According to GGA-PBEsol, MnZn$_3$ (space group P4/mmm) (biaxial ε$_∥$ = -0.8%, (001) plane) has an ε$_{zz}$ (z normal to the (001) plane) of 0.875 %.
According to PBE+D3(BJ), InGaPSb (space group Pm) has a theoretical E$_{gap}$ of 0.00 eV.
According to GGA-PBEsol, VNiCu (space group Imm2) (-1.5% uniaxial deformation along [001]) has a longest center-to-vertex distance in the Ni coordination polyhedron of 2.539 Å and an average Poisson strain of 0.414 %.
According to LAK, ZrPt3Si3Ge (space group Pm) has a density of states N(E) averaged over approximately E$_F$ ± 0.2 eV of 0.409 states/eV per atom.
According to SevenNet-l3i5 (machine-learned potential), Cu3Co (space group Cmmm) has a heat of formation of 0.07 eV per atom.
At the PET-OMat-S (machine-learned potential) level, Mn2ZrTiO6 (space group R3) (+1.5% uniaxial strain along [1-100], other dimensions held) shows an elastic strain energy of 2.230 meV atom⁻¹ and a stress along the uniaxial loading direction (positive for tension) of 3.912 GPa.
According to SevenNet-l3i5 (machine-learned potential), TiMoN (space group P3m1) has a C44 of 74.59 GPa, a Poisson's ratio from the Hill-averaged bulk and shear moduli of 0.356, a longitudinal wave velocity of the polycrystalline aggregate of 7.360 km s⁻¹, a polycrystalline transverse sound velocity of 3.482 km s⁻¹ and a Debye temperature from elastic wave velocities of 508.8 K.
At the PET-MAD-S 1.6 (machine-learned potential) level, t-PtBi$_2$ (biaxial ε$_∥$ = -1%, (0001) plane) shows an elastic strain energy of 1.259 meV atom⁻¹ and a direction-averaged in-plane stress σ$_{ip}$ (positive for tension) of -0.789 GPa.
At the GLLB-SC level, SiSe2 (space group P6222) shows a theoretical direct gap E$_g$,dir of 2.043 eV.
According to GFN1-xTB (tight binding), Al$_4$PAs$_3$ (space group Cm) has a V/N of 21.5 Å^3/atom.
According to rev-vdW-DF2, a sheet of WSe2 (on the lattice of WS2) has an EA of 3.66 eV.
At the optB88-vdW level, GeSiC$_2$ (space group R3m) (biaxial ε$_∥$ = -1%, (11$\bar{2}$0) plane) shows a V/N of 11.2 Å^3/atom.
According to r²SCAN, Pb2Si2CGe3 (space group Pm) has a density of states N(E) averaged over approximately E$_F$ ± 0.2 eV of 0.101 states/eV per atom.
According to MACE-MPA-0 (machine-learned potential), BaTiO3 (space group Amm2) (+3% biaxial strain in the (001) plane, other dimensions held) has an elastic strain energy of 21.91 meV atom⁻¹ and a direction-averaged in-plane stress σ$_{ip}$ (positive for tension) of 7.929 GPa.
According to DFT-LDA, RbCdF$_3$ (space group Pm$\bar{3}$m) has a lowest zone-centre optic mode frequency (negative when imaginary) of 63.66 cm^-1.
At the r²SCAN level, Ac$_2$ZnSn (space group Fm$\bar{3}$m) shows a V/N of 32.4 Å^3/atom.
At the PET-OMAD-S+D3(BJ) (machine-learned potential) level, CdHgCl2Br2 (space group P21/m) (P21/m order with 67% unlike pairs) shows a relative energy vs. the P21/m ordering with 0% heteroatomic pairs of -0.063 meV atom⁻¹.
According to GGA-PBEsol, Na$_2$SeO (space group P6$_3$mc) has a heat of formation of -0.92 eV per atom.
At the PET-OMat-S (machine-learned potential) level, MoWN$_2$ (space group P4/mmm) shows a polycrystalline shear modulus in the Voigt-Reuss-Hill approximation of 84.87 GPa, a polycrystalline Young's modulus (Hill) of 236.4 GPa, a C11 of 472.6 GPa, a C12 of 371.9 GPa, a C13 of 256.3 GPa and a C33 of 595.1 GPa.
According to PBEsol+D3(BJ), CdZnSeTe (space group P3m1) (biaxial ε$_∥$ = +3%, (10$\bar{1}$0) plane) has a theoretical E$_{gap}$ of 0.25 eV.
At the rigid-ion Morse (force field) level, BaZrSn$_2$O$_7$ (space group Imma) shows a lowest zone-centre optic mode frequency (negative when imaginary) of -90.97 cm^-1.
At the PET-MAD-S 1.6 (machine-learned potential) level, In$_2$O$_3$ (space group Pbca) (biaxial ε$_∥$ = +3%, (001) plane) shows an elastic strain energy of 17.21 meV atom⁻¹ and a direction-averaged in-plane stress σ$_{ip}$ (positive for tension) of 7.082 GPa.
At the GGA-PBE level, In$_3$GaN$_4$ (space group P3m1) (-0.8% uniaxial deformation along [0001]) shows a lattice parameter a of 3.500 Å, a c lattice constant of 11.28 Å, a crystallographic density D$_x$ of 6.523 g/cc, an average nearest-neighbor distance of 2.095 Å, a shortest N–neighbor distance in the first coordination shell of 1.947 Å and a longest center-to-vertex distance in the N coordination polyhedron of 2.197 Å.
At the GGA-PBE level, V$_3$IrPd$_2$ (space group Pmma) shows a V/N of 14.1 Å^3/atom.
At the GGA-PBE level, WVSeTe$_3$ (space group P3m1) (in the WMoSeTe$_3$ lattice) shows a net magnetization of 0.14 μB/atom.
According to PBE+U, CrFe$_3$V$_4$O$_{16}$ (space group C2) has a lattice parameter a of 10.06 Å, a lattice constant b of 9.076 Å, a c lattice constant of 6.945 Å and a β (conventional cell) of 107.2 deg.
According to GGA-PBEsol, a 2D slab of WS$_2$ (isotropic in-plane strain of +1.2%) has an ionization potential of 5.76 eV.
At the GW (G₀W₀@PBE) level, InGaAlN$_3$ (space group P3m1) shows a theoretical direct gap E$_g$,dir of 1.722 eV.
As measured, InSb (zinc blende, F-43m) has a highest zone-centre phonon of 180 cm⁻¹ (Raman spectroscopy). According to GGA-PBE, wurtzite InSb (space group P6$_3$mc) (remark: without LO-TO splitting) has a top zone-centre optical mode of 167 cm^-1.
At the GGA-PBE level, NbVN$_2$ (space group P3m1) shows a lowest zone-centre optic mode frequency (negative when imaginary) of 120.3 cm^-1.
According to GGA-PBE, ZrPdGe$_2$Si$_2$ (space group C2) (in the ZrNiGe$_2$Si$_2$ lattice) has a theoretical E$_{gap}$ of 0.00 eV.
At the PET-OMat-S (machine-learned potential) level, Rb$_4$PCl (space group P$\bar{6}$m2) (under 2 GPa pressure) shows a V/N of 33.1 Å^3/atom.